Ruddlesden-Popper Sr2SnO4 in I4/mmm, +1.6% biaxial strain in the (110) plane
functional: GGA-PBEsol
electron effective mass: 0.34 mₑ

columbite-type SnO2
functional: HSE
theoretical direct band gap: 3.019 eV
experiment: SnO2 (Pbcn): band gap = 3.74 eV (film, optical transmission)